## Ga5InN6 in P31m, trigonal, (10-10) plane strained biaxially by -2%
HSE06@PBE results
calculated Eg (direct): 2.717 eV

## HfTi3O8 in C2/m, +1.5% uniaxial strain along [001]
GGA-PBE results
distance from titanium to the furthest atom in its first coordination sphere: 2.052 Å
avg. transverse strain εT: -0.539 %

## InAg in P-6m2, hexagonal, (11-20) plane strained biaxially by +2%
GGA-PBE results
remark: doubtful
energy relative to the unstrained structure: 0.289 meV per atom

## β-ZnNi in Pm-3m, cubic
GGA-PBE results
volume per atom: 12.1 A^3/atom
experiment: volume = 12.30 Å³/atom (diffraction)

## MoWSe4 in P-6m2, hexagonal
GLLB-SC results
average electron effective mass: 0.56 m_e

## MoP in P-6m2, hexagonal
optB88-vdW results
second-order elastic constant C13: 141.0 GPa
second-order elastic constant C33: 473.3 GPa
second-order elastic constant C44: 159.6 GPa

## YH2F in P4/mmm
GGA-PBEsol results
volume per atom: 19.3 A^3/atom

## RbCs3Cl4 in Cmmm, orthorhombic, uniaxial [010] strain of +1%
GGA-PBE results
energy relative to the unstrained structure: 0.112 meV per atom
applied uniaxial stress (σ > 0 for tension): 0.324 GPa

## matlockite-type BaFCl, (001) plane strained biaxially by +1.6%
GGA-PBE results
volume per atom: 24.2 A^3/atom
experiment: unstrained BaFCl (P4/nmm): volume = 23.56 Å³/atom (diffraction)

## Al7V6Ba7 in P-3m1, trigonal
GGA-PBE results
calculated lowest unoccupied minus highest occupied band energy on the Brillouin-zone sampling grid (can exceed the band gap, 0 if smaller than 0.1 eV): 0.00 eV

## CoNi2Cu3 in Cm
GGA-PBEsol results
enthalpy of formation: 0.16 eV per atom

## AlGaInAs3 in Imm2, orthorhombic, uniaxial [010] strain of -1.5%
HSE06@PBE results
calculated Eg (direct): 0.926 eV

## GeSi2N4 in Cc, monoclinic
GGA-PBE results
volume per atom: 10.4 A^3/atom

## W2Se3S in Cm, monoclinic, (001) plane strained biaxially by +2.4%
GFN1-xTB (tight binding) results
volume per atom: 19.0 A^3/atom

## Sn8PdPt in C222, orthorhombic, uniaxial [100] strain of +2%
WC results
density of states N(E) averaged over approximately EF ± 0.2 eV: 0.339 states/eV per atom

## hexagonal WO3 in P6/mmm, at 1.5 GPa
DFT-LDA results
hole effective mass mh* harmonically averaged over directions: 1.847 m_e